RhNb3S6 in P6_322 by r2SCAN -> V/N 17.5 Å³/atom
Ce4Si2O7S3 in I4_1/amd by r2SCAN -> V/N 16.2 Å³/atom; vs experimental value: volume = 16.16 Å³/atom (298 K, diffraction)